Calculated properties

r2SCAN gives SnNiSb in F-43m, no. 216 an average volume per atom of 20.9 Å3/atom.
r²SCAN+rVV10+SOC gives Nb5Pb in P2/m, no. 10 a density of states within about 0.4 eV of the Fermi energy of 0.765 states/eV per atom.
r2SCAN gives AgAlSeTe in I212121, no. 24 (remark: without LO-TO splitting) a top zone-centre optical mode of 349 cm⁻¹.
PBEsol predicts that Nd2O3 in C2/m, no. 12 has a largest local magnetic moment (spin contribution) of 2.836 μB. When Nd2O3 (P-3m1) is measured, the ordered moment is 1.87 μB (for Nd, give or take 0.1, at 0.28 K, by neutron diffraction, on a polycrystal).
r²SCAN+D3(BJ) gives TiSnO4 in I41/amd, no. 141 an average volume per atom of 12.0 Å3/atom.
HSE06+D3 predicts that F in Cmce, no. 64 (under 3 GPa) has a lattice parameter a of 4.758 Å, a c lattice constant of 6.384 Å, a density ρ of 2.548 g cm⁻³, an average nearest-neighbor distance ⟨dNN⟩ of 1.388 Å, a min. F–1NN distance of 1.388 Å and a longest center-to-vertex distance in the F coordination polyhedron of 1.388 Å. As measured, F2 (solid) at ambient pressure has a density of 1.9 g/cm³.
r²SCAN+D3(BJ) predicts that Cu4ZrS4 in I-42m has a calculated bandgap of 1.89 eV.
TM gives ZrO2 in P42/nmc an average volume per atom of 11.3 Å3/atom. Measurements on it find a volume of 11.13 Å³/atom (diffraction).
HSE12 predicts that C15 TiCo2 in Fd-3m, no. 227 (under biaxial strain of +3% in the (110) plane) (remark: without LO-TO splitting) has a top zone-centre optical mode of 377 cm⁻¹.
HISS gives Ba2Pt in R-3m an average volume per atom of 46.6 Å3/atom.
PBEsol gives In2Ga3N5 in Imm2 a S-wave velocity of the polycrystalline material of 3.472 km s⁻¹, an elastic-constant Debye temperature TD of 491.8 K and a directional harmonic mean hole mass ⟨1/mh*⟩⁻¹ of 0.910 m₀.
PBEsol predicts that LiTiIrSi in F-43m, no. 216 has an ω_max(Γ) of the simulation cell of 486.8 cm⁻¹.
MACE-MPA-0 (machine-learned potential) predicts that LaCoBN in P4/nmm has an average volume per atom of 12.7 Å3/atom.
HSE06 gives Cs2TiCl4Br2 in C2/m a calculated direct band gap of 3.180 eV.
PET-OMAD-S (machine-learned potential) gives CdZn3SeTe3 in Amm2 (+1% biaxial strain in the (010) plane, other dimensions held) a strain-induced change in total energy of 1.931 meV/atom and an average in-plane normal stress (+ tensile, − compressive) of 1.086 GPa.
LDA gives Ag3AuTeSe in R3, no. 146 an average volume per atom of 22.3 Å3/atom.
rSCAN gives Rb2SeBr4 in I4/mmm, no. 139 (under biaxial strain of -1% in the (110) plane) a strain-induced change in total energy of 0.575 meV/atom and an average in-plane normal stress (+ tensile, − compressive) of -0.201 GPa.
MACE-MPA-0 (machine-learned potential) predicts that Cd2SnSiP4 in I-42m, no. 121 (remark: without LO-TO splitting) has a top zone-centre optical mode of 404 cm⁻¹.
r²SCAN+D3(BJ) predicts that Hf3Te2 in I4/mmm, no. 139 has a lowest Γ-point phonon frequency excluding acoustic modes (imaginary reported as negative) of 59.91 cm⁻¹.
HSE06 predicts that Cd2Ge2AsP3 in C2 (-1% uniaxial strain along [100]) has a calculated bandgap of 1.36 eV.
r2SCAN predicts that RhPdO2 delafossite has a lattice parameter a of 3.035 Å, a c lattice constant of 18.10 Å, a density ρ of 8.329 g cm⁻³, an average nearest-neighbor distance ⟨dNN⟩ of 2.005 Å and an average bond length from Pd to its 2 closest atoms of 1.997 Å. Measurements on it find a = 3.021, c = 18.083 Å (powder X-ray diffraction).
PET-OMAD-S (machine-learned potential) predicts that Ti2Cu2InGa in P-6m2, no. 187 has an arithmetic mean of the Voigt and Reuss shear moduli of 56.59 GPa, a Hill Young's modulus EH of 146.1 GPa, an elastic modulus C11 of 221.5 GPa, an elastic modulus C12 of 97.51 GPa, an elastic modulus C13 of 73.30 GPa and an elastic modulus C33 of 147.8 GPa.
SevenNet-0 (machine-learned potential) gives Sr2CuGe in R3m, no. 160 a lowest Γ-point phonon frequency excluding acoustic modes (imaginary reported as negative) of 66.20 cm⁻¹.
mBJ predicts that HgMg3Se4 in P-43m, no. 215 has an electron band mass of 0.23 m₀.